First-principles data

Calculations on B2 cesium chloride (+1.5% biaxial strain in the (111) plane) with B3PW91 yield a calculated bandgap of 7.0 eV. In experiments on unstrained CsCl (Pm-3m), the band gap is 8.0 eV.
With HSE06 hybrid DFT, we obtain for ordered Si0.5Ge2.5N4 [Pm] a calculated direct gap Eg,dir of 4.125 eV.
With PW91, we obtain for stannite-type GaZn2CuS4 (remark: doubtful: it includes the strain energy of another functional's geometry) an E_f of -0.7 eV atom⁻¹.
Calculations on ordered LiTa0.5Nb0.5O3 [R-3] with SevenNet-l3i5 (machine-learned potential) (remark: without LO-TO splitting) yield a highest optical phonon frequency at Γ of 863 cm^-1.
Calculations on hafnium germanate [Cmmm] with SCAN yield a harmonic mean of the directional hole effective masses of 1.631 m₀.
With PBE+D3(BJ), we obtain for Ga2SbBi [P4mm] an average band velocity magnitude at EF of 5.922 10⁵ m/s.
Calculations on AgNaK4Cl6 [Cmmm] with revPBE+D3(BJ) yield a calculated direct gap Eg,dir of 3.652 eV.
With HSE06@PBE, we obtain for AlGaInN3 [Cm] a calculated direct gap Eg,dir of 2.417 eV.
Calculations on ordered Ge1.5Si1.5N4 [Cc] (+2% biaxial strain in the (001) plane) with DFT (PBEsol) (remark: doubtful) yield a harmonic mean of the directional hole effective masses of 1.239 m₀.
Calculations on Ga3PAsSb [Cm] with PET-OMat-S (machine-learned potential) yield an E_f of -0.2 eV atom⁻¹.
With r2SCAN meta-GGA, we obtain for PtW [P4/mmm] (-4.5% uniaxial strain along [110]) a volume per atom of 15 A^3/atom.
Calculations on sulvanite-type copper tantalum selenide [P-43m] (+0.8% uniaxial strain along [111]) with PET-OMat-S (machine-learned potential) yield a volume per atom of 23 A^3/atom.
Calculations on D022 TaPd3 [I4/mmm] with DFT (PBEsol) yield a volume per atom of 15 A^3/atom. As measured, it has a volume of 15.01 Å³/atom (diffraction).
With PET-OMat-S (machine-learned potential), we obtain for Ti2NP [R-3m] a bulk modulus K of 191 GPa.
With RPBE, we obtain for AlCd3 [I4/mmm] (at 8 GPa) a calculated bandgap of 0.0 eV.
Calculations on ReNbS4 [P-6m2] with DFT-LDA (remark: doubtful: it includes the strain energy of another functional's geometry) yield an E_f of -0.9 eV atom⁻¹.
Calculations on TaLi5O5 [C2/m] with DFT (PBE) (remark: doubtful) yield a harmonic mean of the directional hole effective masses of 1.836 m₀.
With SevenNet-l3i5+D3(BJ) (machine-learned potential), we obtain for H4CaMgO4 [C2/m] a min. optical phonon freq. at Γ (imag. as negative) of -335.8 cm^-1.
Calculations on ordered Ga0.75Al0.25As [R3m] (+1.5% uniaxial strain along [1-100]) with DFT (PBEsol) yield a lattice constant a of 4.049 Å, a c of 39.15 Å, a crystallographic density Dx of 4.851 g/cm3, a mean NN distance of 2.455 Å, a minimum first-shell distance around As of 2.451 Å and a first-shell As bond distance (max.) of 2.472 Å.
With SevenNet-l3i5 (machine-learned potential), we obtain for titanium aluminide [P-6m2] a volume per atom of 17 A^3/atom.
Calculations on Al7Pt3 [Im-3m] with r2SCAN meta-GGA (remark: doubtful: it includes the strain energy of another functional's geometry) yield an E_f of -0.8 eV atom⁻¹.
With DFT (PBE), we obtain for zinc-blende ScN [F-43m] a total (electronic + ionic) dielectric constant of 13. Measurements on ScN (Fm-3m) find a static permittivity of 29.5 (film, spectroscopic ellipsometry).
Calculations on Zn2Mg2Si4P3N5 [P1] (+2% uniaxial strain along [100]) with DFT (PBE) yield a lattice constant a of 5.466 Å, a lattice constant b of 5.970 Å, a c of 6.862 Å, a crystallographic density Dx of 3.373 g/cm3, a mean NN distance of 1.950 Å and a minimum first-shell distance around P of 2.221 Å.
With DFT (PBEsol), we obtain for ordered Ge0.5Si2.5N4 [Pm] (-1.5% biaxial strain in the (010) plane) a lattice constant a of 7.561 Å, a lattice constant b of 2.959 Å, a c of 7.588 Å, a crystallographic density Dx of 3.663 g/cm3, a mean NN distance of 1.727 Å and a minimum first-shell distance around Ge of 1.791 Å.